First-principles data

Al1 Zr3 (space group Pm-3m, no. 221), under 6 GPa
functional: PBEsol
atomic volume: 19 A^3/atom
experiment: Al1 Zr3 (Pm-3m) at ambient pressure: volume = 21.18 Å³/atom (diffraction)

Si, under 8 GPa
functional: r2SCAN+rVV10
calculated E<sub>gap</sub>: 0.6 eV
experiment: Si (cubic, Fd-3m) at ambient pressure: band gap = 1.11 eV